First-principles data

Q: What does GLLB-SC give for NbK3O8 in I-42m (remark: doubtful)?
A: The hole mass (harmonic mean over directions) is 5.753 m_e.

Task: estimate the WC result for a two-dimensional structure of MoTiSe3Te.
Answer: density of states within about 0.2 eV of the Fermi level 0.588 states/eV per atom

Task: estimate the LDA result for In4N2PSb in Cm (-1% isotropic strain within the (001) plane).
Answer: volume 21.5 Å³ per atom

Task: estimate the PBE+U result for Ga9Pt2Eu2Tm in Immm.
Answer: energy of formation -0.58 eV per atom

Q: What does r2SCAN give for Sc2PbS4 in Pnma?
A: The hole mass (harmonic mean over directions) is 0.618 m_e.

Task: estimate the LDA result for a two-dimensional structure of ZrS2 (-1.5% equibiaxial in-plane strain).
Answer: electron affinity 5.61 eV

Q: What does PBE give for NiPt2Fe in P4/mmm ((110) plane strained biaxially by +3%, remaining dimensions unchanged)?
A: The net moment is 1.21 μB per atom.

Task: estimate the vdW-DF-cx result for AlHf4N3 in P63/mmc.
Answer: density of states within about 0.4 eV of the Fermi level 0.245 states/eV per atom

Q: What does r2SCAN give for beta′-AgZn in Pm-3m?
A: The volume is 15.6 Å³ per atom.
In experiments on AgZn (Pm-3m), the volume is 15.72 Å³/atom (diffraction).

Q: What does PBE give for BiTlCs2Br6 in Fm-3m?
A: The lattice constant a is 12.10 Å, the density is 4.349 g/cm³, the mean distance to the nearest neighbour is 3.186 Å, the shortest distance from Bi to its first shell of neighbours is 2.877 Å and the longest distance from Bi to its first shell of neighbours is 2.877 Å.

Q: What does PBE+D3(BJ) give for VSn4S9Se in P3m1?
A: The lattice constant a is 3.609 Å, the lattice constant c is 28.83 Å, the density is 4.562 g/cm³ and the mean distance to the nearest neighbour is 2.545 Å.

Q: What does PBE+D3(BJ) give for a sheet of InAl2GaSe6 (+1.2% biaxial strain in its plane)?
A: The hole mass (harmonic mean over directions) is 0.539 m_e.